Calculated properties

| formula | space group | case | theory | remark | result | measured |
|---|---|---|---|---|---|---|
| BiVO₄ | I4₁/a | lattice fixed to that of YVO₄ | DFT (r2SCAN) | without LO-TO splitting | top zone-centre optical mode 854 1/cm | unstrained BiVO4 (monoclinic fergusonite-type (scheelite-derived), C2/c): highest zone-centre phonon = 830 cm⁻¹ (single crystal, 300 K, Raman spectroscopy) |
| VFe₂Ni | R3̄m | lattice fixed to that of MnFe₂Ni | DFT (PBEsol) | - | density of electronic states g(E) within roughly 0.2 eV on either side of the Fermi level 1.212 states/eV per atom; Fermi velocity averaged over the Fermi surface 2.720 10⁵ m/s; near-E_F spin polarization -26.76 %; highest spin moment of any atom 1.281 μ_B | - |